When a (100) slab of TiSi (titanium monosilicide) in Cmmm, no. 65 (thickness t = 9.0 Å) is calculated with rVV10, the DOS within ~0.2 eV of E_F is 0.818 states/eV per atom.
We ran WC on L10 CoPt in P4/mmm and found that its DOS within ~0.2 eV of E_F is 1.152 states/eV per atom, its average Fermi velocity is 3.700 10⁵ m/s, its spin polarization P close to the Fermi level is -63.77 % and its highest spin moment of any atom is 1.923 Bohr magnetons. Experiment gives it an ordered moment of 1.7 μB (for Co, on a powder).
When a (110) surface slab of CeHfN2 (thickness ≈ 7 Å, indexed as {100} in the underlying cubic cell, Lu substituted for the outermost Ce) is calculated with DFT (LDA), the DOS within ~0.2 eV of E_F is 0.369 states/eV per atom.
When a (100) slab of ordered LuAlGe0.5Si0.5 in Imm2, no. 44 (thickness t = 5.9 Å) is calculated with RPBE+D3 (remark: doubtful: the cell's symmetry or starting geometry may have kept it from a lower structure), the DOS within ~0.2 eV of E_F is 0.682 states/eV per atom.